Task: estimate the DFT-PBE result for CuPt (P4/mmm) (1 + 1 superlattice) (remark: doubtful).
Answer: electronic DOS in a window of about ±0.4 eV centered on the Fermi energy 0.855 states/eV per atom

Q: What does RPBE give for copper?
A: The electronic DOS in a window of about ±0.4 eV centered on the Fermi energy is 0.293 states/eV per atom, the Drude ħω_p (rms average over x, y and z) is 9.068 eV and the orientation-averaged ρλ product is 6.791 10⁻¹⁶ Ω m².
When it is measured, the plasma energy is 8.8 eV (Drude fit to optical data).